Computed values

When NaLiIn2Te4 (I-4) is calculated with M06-HF, the calculated smallest direct gap is 6.734 eV.

When 4H-silicon carbide (at 2.5 GPa) is calculated with r2SCAN, the volume is 10.2 Å³/atom. When SiC (27-layer polytype, R3m) at ambient pressure is measured, the volume is 10.34 Å³/atom (diffraction).

We ran HSEsol on ordered Ba1.5Sr0.5AuO2I (Cm, monoclinic) (remark: doubtful: it includes the strain energy of another functional's geometry) and found that its energy of mixing from Ba2AuO2I and Sr2AuO2I in the R-3m structure is 5.184 meV/atom.

When cubic diamond (carbon) is calculated with PBEsol, the mean electronic relative permittivity is 5.795, the long-wavelength refractive index (mean over directions) is 2.407 and the birefringence (extraordinary less ordinary index) is 0.000. When it is measured, the electronic permittivity is 5.7 (diamond, from n squared) and the refractive index is 2.419 (diamond, visible). When C (graphite, P63/mmc) is measured, the size of the birefringence is 0.5 (single crystal).

When ZrNiAl-type LaPdSn (+4.5% uniaxial strain along [11-20]) is calculated with PBEsol+DMFT, the largest lasting moment of a d shell in the paramagnet is 0.016 μB, the largest instantaneous moment of a d shell is 0.739 μB and the mass enhancement of the quasiparticles is 1.006.

We ran r2SCAN on ordered Sn0.5Ge0.25Si0.25 (R3m, rhombohedral) and found that its volume is 28.1 Å³/atom.

We ran PBEsol on MgZnAl (F-43m) and found that its calculated band gap is 0.00 eV.

When SrIn2P2 (R-3m) is calculated with r2SCAN, the lowest optical phonon at the zone centre (negative if imaginary) is 63.08 cm⁻¹.

When MgTaCo2 intermetallic (P4/mmm, tetragonal) is calculated with PET-OMat-S (machine-learned potential), the volume is 14.4 Å³/atom.

When ScTiCu4SiAl (P4/mmm, tetragonal) is calculated with PET-OMAD-S (machine-learned potential), the bulk modulus is 126 GPa.

We ran mTASK on ordered Cd0.2Hg0.4Zn0.4S (R3m, rhombohedral) and found that its hole mass (harmonic mean over directions) is 0.468 m_e.

When YScGa2O4Se2 (I4mm, tetragonal) is calculated with r2SCAN, the formation energy is -2.44 eV/atom.

When CoPd3 (Pm-3m) is calculated with r2SCAN (remark: without LO-TO splitting), the highest zone-center phonon is 224 cm-1.

When MgAgAsO4 (Cmcm, orthorhombic) is calculated with PBEsol, the electron effective mass is 0.32 m_e.

When Co2AgAl (P3m1) is calculated with HSE06 (remark: doubtful: the run may have ended in a false, metastable or unconverged electronic or spin state), the lowest optical phonon at the zone centre (negative if imaginary) is -257.1 cm⁻¹.

We ran r2SCAN on Au2HgSiSe4 (I-42m, tetragonal) and found that its highest zone-centre vibration of the computed cell is 377.9 cm⁻¹.

When V2In3 intermetallic (C2/m, monoclinic) is calculated with r2SCAN+SOC, the volume is 19.1 Å³/atom.

We ran HSE06 on the zirconium tantalum carbide ZrTaC2 (P4mm, tetragonal) (on the lattice of TiTaC2) and found that its density of states within about 0.4 eV of the Fermi level is 0.202 states/eV per atom.

When CaRhSn intermetallic (P4/nmm, tetragonal) is calculated with r2SCAN, the lowest optical phonon at the zone centre (negative if imaginary) is 93.44 cm⁻¹.

We ran r2SCAN on NaBa2CsCl6 (R3) and found that its density is 2.897 g/cm³, its mean distance to the nearest neighbour is 2.989 Å, its lattice constant a is 7.877 Å, its lattice constant c is 20.59 Å and its mean distance from the Ba site to its 6 nearest neighbours is 3.067 Å.

When the potassium titanium ruthenium carbide K2TiRuC6 (Fm-3m, cubic) (on the lattice of K2TiRuO6) is calculated with r2SCAN+D3(BJ)-ATM, the density of states within about 0.2 eV of the Fermi level is 0.409 states/eV per atom.

When the hafnium aluminum boride Hf3Al4B2 (R32, rhombohedral) is calculated with PBEsol, the volume is 14.9 Å³/atom.

We ran HSE06 on Ba2NiCd intermetallic (R3m, rhombohedral) (remark: without LO-TO splitting) and found that its highest zone-center phonon is 136 cm-1.

We ran r2SCANh on the potassium zinc arsenide KZnAs (P-6m2, hexagonal) and found that its calculated band gap is 1.21 eV.